At the r²SCAN level, GaCl2 in Pnna shows an average volume per atom of 27.8 Å^3/atom. In experiments on it, the volume is 27.92 Å³/atom (diffraction).